First-principles data

- rhombohedral Be2SiO4 (R-3): HSEsol isotropic shear modulus 104 GPa, aggregate Young's modulus 265 GPa, ν_iso 0.275, elastic stiffness c11 340 GPa, elastic stiffness c12 146 GPa, elastic stiffness c13 95.9 GPa [measured: shear modulus 98.9 GPa (isotropic average of measured elastic constants), C11 341.9 GPa (phenacite, single crystal, 298 K), C12 148 GPa, C13 136 GPa (phenacite, single crystal, 298 K)]
- orthorhombic Fe2TiO4 (Imma): optB86b-vdW isotropic shear modulus 43.6 GPa, aggregate Young's modulus 121 GPa, ν_iso 0.382
- EuO (Fm-3m): revPBE isotropic shear modulus 58.4 GPa, aggregate Young's modulus 143 GPa, ν_iso 0.228, elastic stiffness c11 174 GPa, elastic stiffness c12 44.5 GPa, elastic stiffness c13 44.5 GPa [measured: C11 192 GPa (78 K), C12 42.5 GPa (single crystal, 78 K, ultrasonic velocities)]
- β-Ga2O3 (C2/m): AM05 isotropic shear modulus 72.0 GPa, aggregate Young's modulus 189 GPa, ν_iso 0.310, elastic stiffness c11 217 GPa, elastic stiffness c12 114 GPa, elastic stiffness c13 126 GPa [measured: shear modulus 88 GPa (β, 298 K, Voigt average of measured single-crystal stiffnesses), Young's modulus 261 GPa (β, single crystal, thin suspended crystal, nanomechanical resonator), Poisson's ratio 0.31 (single crystal, resonant ultrasound spectroscopy)]
- rocksalt LaS (Fm-3m): vdW-DF3-opt2 isotropic shear modulus 41.6 GPa, aggregate Young's modulus 108 GPa, ν_iso 0.293, elastic stiffness c11 215 GPa, elastic stiffness c12 23.1 GPa, elastic stiffness c13 23.1 GPa
- theta-CuAl2 (I4/mcm): BLYP isotropic shear modulus 27.2 GPa, aggregate Young's modulus 73.3 GPa, ν_iso 0.348, elastic stiffness c11 142 GPa, elastic stiffness c12 54.4 GPa, elastic stiffness c13 50.1 GPa [measured: shear modulus 41.4 GPa (4.2 K, ultrasonic pulse-echo), Young's modulus 105 GPa (body-centred tetragonal), Poisson's ratio 0.34 (4.2 K, ultrasonic pulse-echo)]
- rock-salt HfC (Fm-3m): revTPSS isotropic shear modulus 191 GPa, aggregate Young's modulus 455 GPa, ν_iso 0.195, elastic stiffness c11 545 GPa, elastic stiffness c12 100 GPa, elastic stiffness c13 100 GPa [measured: shear modulus 193 GPa (polycrystal, 298 K, C/Hf 0.967, adjusted to zero porosity), Young's modulus 424.4 GPa (ceramic, 298 K, sample density 11.94 g/cm3), Poisson's ratio 0.17 (298 K, approximate value), C11 500 GPa, C12 114 GPa (B1 NaCl, 298 K)]
- rhombohedral Bi: r2SCAN+rVV10 isotropic shear modulus 17.2 GPa, aggregate Young's modulus 44.3 GPa, ν_iso 0.288, elastic stiffness c11 80.5 GPa, elastic stiffness c12 25.3 GPa, elastic stiffness c13 24.0 GPa [measured: shear modulus 12.35 GPa, Young's modulus 31.7 GPa (in tension), Poisson's ratio 0.33 (293 K, isotropic solid), C11 63.7 GPa (single crystal, 295 K), C12 24.9 GPa (trigonal, single crystal, 298 K, adiabatic), C13 24.7 GPa (trigonal, single crystal, 298 K, adiabatic)]
- smithsonite (ZnCO3) (R-3c): r2SCAN+D4 isotropic shear modulus 59.9 GPa, aggregate Young's modulus 157 GPa, ν_iso 0.312, elastic stiffness c11 274 GPa, elastic stiffness c12 121 GPa, elastic stiffness c13 86.7 GPa
- triclinic FeGe(OH)6 (P1): B3LYP isotropic shear modulus 46.5 GPa, aggregate Young's modulus 115 GPa, ν_iso 0.237
- normal spinel ZnFe2O4: r2SCAN isotropic shear modulus 70.7 GPa, aggregate Young's modulus 188 GPa, ν_iso 0.329, elastic stiffness c11 249 GPa, elastic stiffness c12 150 GPa, elastic stiffness c13 150 GPa [measured: shear modulus 62.5 GPa (single crystal, Hill average of ultrasonic elastic constants of Watanabe et al.), C11 233.8 GPa (single crystal, 0 K, ultrasound velocity), C12 140.8 GPa (single crystal, ultrasonic)]
- rocksalt SrSe (Fm-3m): vdW-DF-cx isotropic shear modulus 29.4 GPa, aggregate Young's modulus 72.4 GPa, ν_iso 0.231, elastic stiffness c11 109 GPa, elastic stiffness c12 13.1 GPa, elastic stiffness c13 13.1 GPa
- orthorhombic NaMnF3 (Pnma): r2SCAN isotropic shear modulus 28.3 GPa, aggregate Young's modulus 74.5 GPa, ν_iso 0.315, elastic stiffness c11 126 GPa, elastic stiffness c12 44.7 GPa, elastic stiffness c13 55.6 GPa
- cubic Bi4Si3O12 (I-43d): r2SCAN isotropic shear modulus 56.0 GPa, aggregate Young's modulus 131 GPa, ν_iso 0.170, elastic stiffness c11 145 GPa, elastic stiffness c12 26.4 GPa, elastic stiffness c13 26.4 GPa
- zinc-blende CdTe (F-43m): vdW-DF3-opt2 isotropic shear modulus 12.9 GPa, aggregate Young's modulus 34.9 GPa, ν_iso 0.351, elastic stiffness c11 49.2 GPa, elastic stiffness c12 34.0 GPa, elastic stiffness c13 34.0 GPa [measured: shear modulus 14.2 GPa, Young's modulus 37 GPa (zincblende), Poisson's ratio 0.41 (zincblende), C11 53.3 GPa (cubic, single crystal, 300 K, ultrasonic or resonance frequency), C12 36.81 GPa (zincblende, 298 K)]
- fluorapatite (Ca5(PO4)3F): revPBE isotropic shear modulus 35.9 GPa, aggregate Young's modulus 92.0 GPa, ν_iso 0.281, elastic stiffness c11 110 GPa, elastic stiffness c12 27.7 GPa, elastic stiffness c13 57.3 GPa [measured: shear modulus 46.4 GPa (apatite, powder, natural mineral, isotropic compact, extrapolated from high pressure to full density, ultrasonic wave propagation), Young's modulus 120 GPa (apatite, powder, natural mineral, isotropic compact, extrapolated from high pressure to full density, ultrasonic wave propagation), Poisson's ratio 0.28 (apatite, powder, natural mineral, isotropic compact, extrapolated from high pressure to full density, ultrasonic wave propagation), C11 141 GPa (fluorapatite, 298 K), C12 44.5 GPa (fluorapatite, single crystal, 298 K), C13 57.5 GPa (fluorapatite, single crystal, 298 K)]
- hausmannite (Mn3O4): vdW-DF-cx isotropic shear modulus 40.0 GPa, aggregate Young's modulus 109 GPa, ν_iso 0.362, elastic stiffness c11 236 GPa, elastic stiffness c12 93.0 GPa, elastic stiffness c13 100 GPa
- rutile MnF2 (P42/mnm): HSE06+D3 (remark: D3 may have made this false) isotropic shear modulus 30.2 GPa, aggregate Young's modulus 82.1 GPa, ν_iso 0.358, elastic stiffness c11 109 GPa, elastic stiffness c12 89.7 GPa, elastic stiffness c13 77.5 GPa [measured: shear modulus 30.84 GPa (rutile, 298 K, Hill average from single-crystal elastic constants, resonance), Poisson's ratio 0.343 (rutile, 298 K, Hill average from single-crystal elastic constants, resonance), C11 100.2 GPa (rutile, single crystal, resonance frequency), C12 82 GPa (single crystal, 200 K, ultrasonic velocity), C13 70.7 GPa (rutile, single crystal, 300 K, ultrasonic velocity)]
- half-Heusler HfCoSb (F-43m): vdW-DF-cx isotropic shear modulus 88.4 GPa, aggregate Young's modulus 223 GPa, ν_iso 0.261, elastic stiffness c11 299 GPa, elastic stiffness c12 83.8 GPa, elastic stiffness c13 83.8 GPa [measured: Young's modulus 192 GPa (half-Heusler, polycrystal, PEM)]
- tetragonal ZnF2: revPBE+D3 isotropic shear modulus 31.1 GPa, aggregate Young's modulus 84.3 GPa, ν_iso 0.355, elastic stiffness c11 107 GPa, elastic stiffness c12 87.9 GPa, elastic stiffness c13 80.8 GPa [measured: shear modulus 39.4 GPa, Poisson's ratio 0.341 (rutile, 298 K, Hill average of single-crystal constants, ultrasonic pulse), C11 125.5 GPa, C12 91.8 GPa, C13 83 GPa]
- corundum-type Ti2O3 (R-3c): r2SCAN+U isotropic shear modulus 72.3 GPa, aggregate Young's modulus 191 GPa, ν_iso 0.323 [measured: shear modulus 94.5 GPa, Poisson's ratio 0.303 (α-Al2O3 type, 300 K, Hill average of single-crystal constants, ultrasonic pulse)]
- xenotime TbPO4: r2SCAN0 isotropic shear modulus 67.1 GPa, aggregate Young's modulus 177 GPa, ν_iso 0.317, elastic stiffness c11 301 GPa, elastic stiffness c12 31.8 GPa, elastic stiffness c13 105 GPa
- sperrylite (PtAs2): r2SCAN+D3 isotropic shear modulus 102 GPa, aggregate Young's modulus 253 GPa, ν_iso 0.236, elastic stiffness c11 346 GPa, elastic stiffness c12 66.7 GPa, elastic stiffness c13 66.7 GPa
- rocksalt PbSe: RPBE isotropic shear modulus 25.2 GPa, aggregate Young's modulus 62.9 GPa, ν_iso 0.247, elastic stiffness c11 100 GPa, elastic stiffness c12 12.2 GPa, elastic stiffness c13 12.2 GPa [measured: shear modulus 25.4 GPa, Young's modulus 66.9 GPa (clausthalite), Poisson's ratio 0.27 (polycrystal), C11 123.7 GPa (300 K), C12 19.3 GPa (300 K)]